{"compound": "caesium dichloroiodide", "space_group": "R-3m", "observed": "volume = 35.27 Å³/atom (diffraction)", "method": "r²SCAN+rVV10", "atomic volume [Å^3/atom]": 34}
{"compound": "MgMo2O7", "space_group": "P21", "observed": "MgMo2O7 (P21/c): volume = 15.68 Å³/atom (diffraction)", "method": "DFT (r2SCAN)", "atomic volume [Å^3/atom]": 17}